DFT results

SevenNet-0 (machine-learned potential) gives PbTi$_2$HfO$_6$ (R32, no. 155) a volume of 12.0 Å³/atom.

GGA-PBEsol predicts that SiGe (C2/m) (+1.5% biaxial strain in the (100) plane) has a volume of 22.0 Å³/atom.

GGA-PBEsol gives NiFeOS (R3m, no. 160) (remark: doubtful) a volume of 10.8 Å³/atom.

In experiments on SrCO3 (Pnma), the volume is 12.84 Å³/atom (diffraction). PET-OMat-S (machine-learned potential) predicts that strontianite (SrCO3) (Pnma) has a volume of 13.5 Å³/atom.

Experiment gives unstrained AlN (P63mc) a volume of 10.43 Å³/atom (diffraction). GGA-PBEsol predicts that B1 aluminium nitride (uniaxially strained by -1% along [111]) has a volume of 8.3 Å³/atom.

PET-MAD-S 1.6 (machine-learned potential) predicts that Pd$_2$Na (P6$_3$/mmc, no. 194) has a volume of 17.7 Å³/atom.

As measured, CuScO2 (P63/mmc) at ambient pressure has a volume of 12.78 Å³/atom (200 K, diffraction). PET-OMat-S+D3(BJ) (machine-learned potential) predicts that CuScO2 (P-6m2) (at 7.5 GPa) has a volume of 11.6 Å³/atom.

Experimentally, unstrained AlAs (F-43m) has a volume of 22.67 Å³/atom (diffraction). CHGNet 0.3.0 (machine-learned potential) gives zinc-blende aluminium arsenide (-1.6% (110) biaxial strain) a volume of 23.3 Å³/atom.

GGA-PBEsol predicts that BaPbSn$_2$O$_6$ (Pmm2, no. 25) has a volume of 14.0 Å³/atom.

Experiment gives FeN (F-43m) a volume of 9.99 Å³/atom (diffraction). LDA gives gamma''-iron mononitride (remark: doubtful) a volume of 8.9 Å³/atom.

GGA-PBE gives NaLaHf2O6 (I-42m) a volume of 13.6 Å³/atom.

Experiment gives unstrained K2AgBi (C2221) a volume of 35.01 Å³/atom (diffraction). PET-OMAD-S (machine-learned potential) gives K$_2$AgBi (Cmcm, no. 63) (uniaxially strained by -1.5% along [100]) a volume of 34.1 Å³/atom.